{"formula": "CGe2Si", "sg": "P-4m2", "case": "(100)-plane biaxial strain: +1%", "xc": "optB86b-vdW", "volume [Å³ per atom]": 16.8}
{"formula": "AuIn3Ni2", "sg": "Cmmm", "xc": "PET-OMat-S (machine-learned potential)", "remark": "without LO-TO splitting", "highest zone-center phonon [cm⁻¹]": 211}
{"formula": "CoGeNiSi", "sg": "Pmn21", "xc": "LDA", "formation energy [eV per atom]": -0.51}
{"formula": "tetragonal AuCsI3", "sg": "I4/mmm", "case": "(100)-plane biaxial strain: +1.2%", "xc": "GGA-PBE", "lattice constant c [Å]": 12.66, "density [g/cm³]": 5.185, "mean distance to the nearest neighbour [Å]": 2.981, "shortest distance from I to its first shell of neighbours [Å]": 2.619, "longest distance from I to its first shell of neighbours [Å]": 2.697, "strain normal to the (100) plane [%]": -0.890, "observed": "unstrained AuCsI3 (tetragonal distorted perovskite, I4/mmm): a = 8.285, c = 12.085 Å (single crystal, 298 K, single-crystal X-ray diffraction)"}